When ReMoPAs3 (space group Cm) is calculated with HSE06, the ΔEf is -0.2 eV per atom.
When Co6GaAl5 (space group Cmmm) is calculated with PBEsol, the ΔEf is -0.6 eV per atom.
When TlRbLa2O4 (space group P-6m2) is calculated with r2SCAN, the ΔEf is -2.7 eV per atom.
When Fe2NiP (space group I-4) is calculated with PBE, the ΔEf is -0.4 eV per atom.
When UIn (space group P4/mmm) is calculated with optB88-vdW (remark: doubtful: it includes the strain energy of another functional's geometry), the ΔEf is 0.2 eV per atom.
When ScTiTa2O8 (space group P2) is calculated with r2SCAN, the ΔEf is -3.3 eV per atom.
When Ge3S5Te (space group P3m1) is calculated with rev-vdW-DF2, the ΔEf is -0.3 eV per atom.
When Y2CN2O2 (space group P-3m1) is calculated with r2SCAN, the ΔEf is -2.5 eV per atom.
We ran LDA on Hf6Ga2C (space group P4/mmm) (remark: doubtful: it includes the strain energy of another functional's geometry) and found that its ΔEf is -0.4 eV per atom.
When Y3PdZn2 (space group P4/mmm) is calculated with r2SCAN, the ΔEf is -0.6 eV per atom.
We ran r2SCAN on Cd2SeTe (space group P4/nmm) (remark: doubtful: it includes the strain energy of another functional's geometry) and found that its ΔEf is -0.5 eV per atom.
When Mg4ZnSe2Te3 (space group Cm) is calculated with PBEsol, the ΔEf is -0.8 eV per atom.
We ran r2SCAN on MgTiAg4 (space group Cmmm) and found that its ΔEf is 0.0 eV per atom.
We ran r²SCAN+rVV10 on Pd2NiSb4 (space group R-3m) and found that its ΔEf is -0.2 eV per atom.
We ran rVV10 on NpRu2 (space group Fd-3m) (remark: doubtful) and found that its ΔEf is -0.1 eV per atom.
When Y5Sn3 (space group P63/mcm) is calculated with LAK (remark: doubtful: it includes the strain energy of another functional's geometry), the ΔEf is -0.8 eV per atom. In the lab, it shows a formation enthalpy of -582.4 kJ/mol (calorimetry).
We ran SevenNet-0+D3(BJ) (machine-learned potential) on CsIBr6 (space group P-1) (started as P-1) and found that its ΔEf is -0.9 eV per atom.
We ran r2SCAN on ZnNi3O4 (space group Pm-3n) and found that its ΔEf is -1.1 eV per atom.
We ran HSE06 on Ca2SnTe3 (space group P-3m1) and found that its ΔEf is -1.3 eV per atom.
We ran r2SCAN on Mg5Y (space group Cmmm) and found that its ΔEf is -0.1 eV per atom.
We ran r2SCAN on Y6OsO12 (space group R-3) and found that its ΔEf is -3.4 eV per atom.
When Rb2PdH6 (space group Fm-3m) is calculated with PBEsol, the ΔEf is -0.3 eV per atom.
When Sc2In2Al3N7 (space group Cm) is calculated with r2SCAN, the ΔEf is -1.1 eV per atom.
We ran r²SCAN+D3(BJ) on Zn5CuSiO8 (space group Immm) (remark: doubtful: it includes the strain energy of another functional's geometry) and found that its ΔEf is -1.7 eV per atom.
We ran PBEsol on SrPb3Ti4O12 (space group Amm2) and found that its ΔEf is -2.6 eV per atom.
We ran r2SCAN on Al3B3P4As2 (space group P3m1) and found that its ΔEf is -0.2 eV per atom.
When Nb5Te2 (space group I4/mmm) is calculated with optB88-vdW (remark: doubtful: it includes the strain energy of another functional's geometry), the ΔEf is -0.2 eV per atom.
We ran HSE06 on Ca4HgSn2 (space group R-3m) (remark: doubtful: it includes the strain energy of another functional's geometry) and found that its ΔEf is -0.7 eV per atom.
We ran PBEsol on BaSr3Ti4O12 (space group Amm2) and found that its ΔEf is -3.3 eV per atom.
When VSi (space group P213) is calculated with MS2, the ΔEf is -0.4 eV per atom.
When C7H7FO4 (space group P-1) is calculated with SevenNet-0+D3(BJ) (machine-learned potential), the ΔEf is -0.7 eV per atom.
When Co2PdSi2 (space group P4/mbm) is calculated with RPA@r²SCAN, the ΔEf is -0.4 eV per atom.